Calculated properties

InAl2P2As in Imm2 by GGA-PBEsol -> mean atomic volume 23 Å^3/atom
TiOBr in Pmmn by r²SCAN+D3(BJ) -> mean atomic volume 18 Å^3/atom; vs lab value: volume 18.77 Å³/atom (diffraction)
PtNiSn2 in Pnnm by SevenNet-l3i5 (machine-learned potential) -> mean atomic volume 19 Å^3/atom
TiCuAl2 in P4/mmm by GGA-PBEsol -> mean atomic volume 14 Å^3/atom
Li3PSeS3 in Cm by PET-OMat-S+D3(BJ) (machine-learned potential) -> mean atomic volume 19 Å^3/atom
bcc Ru by r²SCAN -> mean atomic volume 14 Å^3/atom; vs lab value: Ru (P63/mmc): volume 13.57 Å³/atom (diffraction)
Si3GeO8 in Immm by rigid-ion Morse (force field) -> mean atomic volume 9 Å^3/atom
Mg2Hg2STe3 in Pmm2 by PET-MAD-S 1.6 (machine-learned potential) -> mean atomic volume 32 Å^3/atom